[r2SCAN meta-GGA] K₂TlIn₃Br₆ (No. 5): mean distance from Tl to its 6 nearest neighbours = 3.342 Å, mean distance from In to its 6 nearest neighbours = 3.326 Å
[MS-PBEl] Sc₂C (discandium carbide) (No. 164), under biaxial strain of -0.5% in the (0001) plane: volume = 18 Å³/atom
[DFT-LDA] Sc₂As (No. 129): volume = 19 Å³/atom
[r2SCAN+D3(BJ)] alpha-hafnium nitride bromide: volume = 21 Å³/atom; vs experiment: volume = 21.12 Å³/atom (diffraction)
[DFT (PBEsol)] TaNi₂Cu (No. 139), in the HfNi₂Cu lattice: resistivity times mean free path, ρλ (mean over directions) = 19.40 10⁻¹⁶ Ω m², resistivity times mean free path, ρλ (in the basal plane) = 21.06 10⁻¹⁶ Ω m², resistivity times mean free path, ρλ (along c) = 16.77 10⁻¹⁶ Ω m²
[PBEsol0] Cs2AcLaTeS3 (Pm): theoretical band gap = 3.3 eV
[PET-OMat-S (machine-learned potential)] CrSbF6 (R-3), +4.5% shear strain between [1-100] and [0001]: energy relative to the unstrained cell = 2.812 meV/atom, shear stress = 1.440 GPa
[DFT (PBEsol)] ordered Cs₀.₂₅K₀.₇₅HO (No. 1): mean distance from K to its 11 nearest neighbours = 2.880 Å
[r2SCAN+D3(BJ)-ATM] NaScAg₂Cl₆ (No. 146), under biaxial strain of +1.5% in the (0001) plane: mean electronic relative permittivity = 3.402, long-wavelength refractive index (mean over directions) = 1.844, birefringence (extraordinary less ordinary index) = -0.053
[AM05] WNi₃ (No. 194): volume = 11 Å³/atom
[r2SCAN meta-GGA] Si5Ge (I-4m2): volume = 21 Å³/atom
[vdW-DF3-opt1] Sc4RhPd3 (P4/mmm) (remark: doubtful): density of states within about 0.2 eV of the Fermi level = 0.594 states/eV per atom
[DFT (PBEsol)] AlSiP (No. 156), under biaxial strain of -3% in the (0001) plane (remark: without LO-TO splitting): highest zone-center phonon frequency = 520 cm-1
[mBJ] AgNaCdSiS₄ (No. 82): hole mass (harmonic mean over directions) = 1.769 m_e
[DFT (PBEsol)] ScSe (P63mc): resistivity times mean free path, ρλ (in the basal plane) = 12.07 10⁻¹⁶ Ω m², energy relative to the P63/mmc structure = 523.0 meV/atom
[r2SCAN meta-GGA] SrIn₂I₄ (No. 12), under 2 GPa: longest distance from In to its first shell of neighbours = 3.931 Å, change in volume = -12.68 %
[LC-ωPBE] Cd5MgS4TeSe (Pm): theoretical band gap = 6.3 eV
[PET-OMAD-S (machine-learned potential)] Cu₂ZrP₂ (No. 164): formation energy = -0.7 eV/atom
[AM05] ordered Rb₀.₇₅K₀.₂₅NaS (No. 107): mean electron effective mass = 0.29 m_e
[HISS] orthorhombic ruthenium diboride, +1% biaxial (100) strain at constant perpendicular cell length: theoretical band gap = 0.0 eV; vs experiment: unstrained RuB2 (Pmmn): band gap = 0 eV (a metal, no gap)
[SOGGA11] Zr3ScAg4 (I4mm): density of states within about 0.2 eV of the Fermi level = 0.654 states/eV per atom
[SG4] scheelite-type scandium vanadate (No. 88), under biaxial strain of +0.75% in the (001) plane: theoretical smallest direct gap = 2.357 eV; vs experiment: unstrained ScVO4 (I41/amd): optical gap = 3.49 eV (77 K, lowest band of the luminescence excitation spectrum)
[DFT-LDA] Pb₃SiO₆ (No. 148): formation energy = -1.7 eV/atom
[MS2] PbAl₂O₄ (lead aluminate) (No. 182): volume = 14 Å³/atom; vs experiment: PbAl2O4 (P1): volume = 14.14 Å³/atom (diffraction)